Q: What does DFT (PBE) give for Eu2H2Sb2Sn (P-4m2, No. 115)?
A: The theoretical density is 6.65 g/cm³, the E_hull (compound itself excluded from the hull) is 58 meV atom⁻¹, the cohesive energy per atom is 2.95 eV atom⁻¹ and the density of states at the Fermi level is 0.83 per eV per atom.

Q: What does DFT (PBE) give for Ag2Cs2Te4Zr (P4_2/mcm, No. 132)?
A: The mean atomic volume is 38.4 A^3/atom.
In the lab, Ag2Cs2Te4Zr (C222) shows a volume of 35.74 Å³/atom (diffraction).

Q: What does DFT (PBE) give for EuMgGa (Pnma)?
A: The bulk modulus B0 is 38 GPa.

Task: estimate the r2SCAN meta-GGA result for FeO3V (C2/m, No. 12).
Answer: theoretical band gap 0.00 eV

Q: What does r2SCAN+U give for CoMnVO5 (C2/c)?
A: The theoretical Eg^dir is 1.17 eV.

Q: What does r2SCAN meta-GGA give for LuZnAl (P-6m2)?
A: The ΔHf is -0.49 eV atom⁻¹.

Q: What does PBEsol+DMFT at 600 K give for Ba2NiO6Rh (Fm-3m, No. 225) (double counting: following, kelvin: 600)?
A: The proportion of states on the magnetic ions at that gap's poorer edge is 20 %.

Q: What does r2SCAN meta-GGA give for Sm2MgPt2 (P4/mbm) (remark: 4f levels left out)?
A: The theoretical band gap is 0.00 eV.

Task: estimate the r2SCAN meta-GGA result for Cu2MgAl2Te5 (Cm).
Answer: ΔHf -0.53 eV atom⁻¹

Task: estimate the r2SCAN meta-GGA result for C4FeGd2Mn (Amm2, No. 38).
Answer: ΔHf -0.28 eV atom⁻¹

Task: estimate the r2SCAN+rVV10 result for Co2RhSe4 (Imma, No. 74).
Answer: largest atomic magnetic moment 2.03 μB, Js 0.00 T and energy by which FM order is favored over the best competing order -146 meV per magnetic atom

Q: What does r2SCAN meta-GGA give for AgCrCsO4 (P1, No. 1)?
A: The total magnetic moment per atom is 0.00 Bohr magnetons per atom.

Task: estimate the r2SCAN+U+rVV10 result for Cl4KMo (Cmc2_1, No. 36).
Answer: theoretical density 2.87 g/cm³

Q: What does DFT (PBE) give for MnRbSe2 (I-4m2, No. 119)?
A: The ΔHf is -0.67 eV atom⁻¹.

Q: What does r2SCAN meta-GGA give for CsCl-type ScZn?
A: The theoretical density is 4.96 g/cm³, the cohesive energy per atom is 3.16 eV atom⁻¹ and the density of states at the Fermi level is 0.75 per eV per atom.

Task: estimate the r2SCANh result for Be3O4Zn (P-43m, No. 215).
Answer: theoretical band gap 6.09 eV

Task: estimate the r2SCAN meta-GGA result for NbO4Re (I4_1md, No. 109).
Answer: largest atomic magnetic moment 0.61 μB, Js 0.00 T and energy by which FM order is favored over the best competing order -45 meV per magnetic atom

Q: What does DFT (PBE) give for O4Rb2SiZn (Pc, No. 7)?
A: The ΔHf is -2.06 eV atom⁻¹.

Task: estimate the r2SCAN+U result for CdCrF5 (Immm).
Answer: largest atomic magnetic moment 2.39 μB, Js 0.00 T and energy by which FM order is favored over the best competing order -17 meV per magnetic atom

Q: What does r2SCAN meta-GGA give for U2HfO6 (P21/m)?
A: The theoretical band gap is 0.39 eV.

Task: estimate the r2SCAN+rVV10 result for CsSe3Te (P2_1/c, No. 14).
Answer: total magnetic moment per atom 0.00 Bohr magnetons per atom

Task: estimate the r2SCAN meta-GGA result for BeGeN2 (P4_12_12, No. 92).
Answer: total magnetic moment per atom 0.00 Bohr magnetons per atom

Task: estimate the r2SCAN meta-GGA result for Co9MoTi2 (R3m, No. 160).
Answer: largest atomic magnetic moment 1.53 μB, Js 0.63 T and magnitude of the spin polarisation P at the Fermi energy 42 %

Task: estimate the DD-r2SCANH with spin-orbit coupling result for Li2ZnSiO4 (Pc).
Answer: theoretical band gap 8.01 eV

Q: What does DFT (PBEsol) give for CuHf5Sn3 (P6_3/mcm, No. 193)?
A: The mean atomic volume is 19.9 A^3/atom.

Q: What does r2SCAN meta-GGA give for GaGeSr (P6_3/mmc, No. 194)?
A: The theoretical density is 5.11 g/cm³, the cohesive energy per atom is 3.47 eV atom⁻¹ and the density of states at the Fermi level is 0.33 per eV per atom.

Q: What does HSE06 hybrid DFT give for Ba2MoO6Sr (Fm-3m, No. 225)?
A: The theoretical Eg^dir is 3.52 eV.

Task: estimate the DFT (PBE) result for BaBe2P2 (P-3m1, No. 164).
Answer: mean atomic volume 18.8 A^3/atom

Task: estimate the r2SCAN meta-GGA result for Co5Ni (P4/mmm, No. 123).
Answer: theoretical band gap 0.00 eV

Q: What does r2SCAN meta-GGA give for C4GaMo2V3 (P6_3/mmc, No. 194)?
A: The mean atomic volume is 10.7 A^3/atom.

Q: What does r2SCAN meta-GGA give for Sb2Sr (P2_1/m, No. 11)?
A: The theoretical density is 5.61 g/cm³, the E_hull (compound itself excluded from the hull) is -6 meV atom⁻¹, the cohesive energy per atom is 3.10 eV atom⁻¹ and the density of states at the Fermi level is 0.012 per eV per atom.

Task: estimate the r2SCAN meta-GGA result for KCr2F6 (Cmcm).
Answer: total magnetic moment per atom 0.00 Bohr magnetons per atom